Within r2SCAN+rVV10, rhombohedral CuTaW₃Mo₃S₁₄ (space group R3) is found to have a formation energy of -1.0 eV per atom.
Within DFT-HSE06, LiScO2 (space group I41/amd) is found to have a computed least direct gap of 5.86 eV and a density of 3.43 g/cm³.
Within DFT-r2SCAN, LiMg4Pd2Pt4Tl (space group P4/nmm) is found to have a volume of 16 Å³ per atom.
Within r2SCAN+rVV10, the (105) surface of Lu2Pd (space group I4/mmm) is found to have a work function of 3.4 eV.
CsZr2As2N (space group I4/mmm) was studied in DFT-r2SCAN, where its density equals 5.18 g/cm³, its energy above competing phases equals 146 meV/atom and its cohesive energy equals 4.91 eV/atom.
Within DFT-r2SCAN, the (110) surface of cubic Ca₃GaO (space group Pm-3m) is found to have a surface energy of 0.8 J/m².
tetragonal LuSc₂WRu₄ (space group I4/mmm) was studied in DFT-r2SCAN, where its density equals 10.95 g/cm³, its energy above competing phases equals 41 meV/atom, its cohesive energy equals 6.15 eV/atom and its states at Fermi level equals 0.29 per eV per atom.
The (116) surface of TbY2Ni6B6C3 (space group I4/mmm) was studied in RPBE, where its adsorption energy of H by RPBE equals -0.55 eV.
Within the study of doping limits (r2SCAN+rVV10, against HSE06's band edges), rhombohedral Bi₂S₃ (space group R-3m) is found to have a p-type doping limit above the valence-band top of 0.39 eV and a n-type doping limit below the conduction-band bottom of -0.25 eV.
Within DFT-r2SCAN, tetragonal TaVC₂ (space group I4₁/amd) is found to have a density of 10.38 g/cm³, an energy above competing phases of 66 meV/atom, a cohesive energy of 7.52 eV/atom and a states at Fermi level of 0.40 per eV per atom.
Within DFT-r2SCAN, orthorhombic VFe₃B₄ (space group Pmmn) is found to have a formation energy of -0.4 eV per atom.
MgB2C2 (space group Cmce) was studied in GW (G₀W₀@r2SCAN), where its computed band gap equals 2.0 eV.
Within DFT-r2SCAN, the (211) surface of tetragonal VW₄Ge₃ (space group I4/mcm) is found to have a surface energy of 1.8 J/m².
The (0001) surface of trigonal Na₂Y₂BiTe₂ (space group P-3m1) was studied in r2SCAN+rVV10, where its work function equals 2.6 eV.
Gd2Ru2O7 (space group Fd-3m) was studied in a search for hops corrected in HSE06 (with a learned potential, which alone relaxed some or all structures), where its migration barrier for interstitial Cu along the easiest path, by HSE06 equals 2.02 eV.
Within DFT-r2SCAN, the (100) surface of MnAl (space group Pmma) is found to have a surface energy of 1.7 J/m².
K5Tl(CN2)3 (space group P1) was studied in DFT-r2SCAN, where its hole self-trapping energy equals 0.51 eV and its depth of the self-trapped hole's level equals 1.26 eV.
Within DFT-r2SCAN, the (10-10) surface of hexagonal Pt₃Sn (space group P6₃/mmc) is found to have a surface energy of 1.4 J/m².
Within r2SCAN+rVV10, CsDyS2 (space group P63/mmc) is found to have a formation energy of -2.2 eV per atom.
K2Ti4O9 (space group C2/m) was studied in r2SCAN+rVV10, where its computed band gap equals 3.6 eV. Experiment gives it a band gap of 3.54 eV (optical absorption edge).
Within DFT-r2SCAN, monoclinic BiMg₂ScMo₆O₂₄ (space group P2₁) is found to have a net magnetic moment of 0.0 μB per atom.
The (01-13) surface of trigonal SrI₂ (space group P-3m1) was studied in r2SCAN+rVV10, where its surface energy equals 0.2 J/m².
Within PBEsol ΔSCF, scaled to measurement, Rb2GdScO4 (space group P2/c) is found to have an estimated energy of Ce³⁺'s lowest 4f-5d absorption of 2.16 eV.
orthorhombic BaSrSmAgO₅ (space group Pmc2₁) was studied in derived from HSE06, and from the study of doping limits (r2SCAN, against HSE06's band edges), where its span between the two doping limits equals 0.32 eV.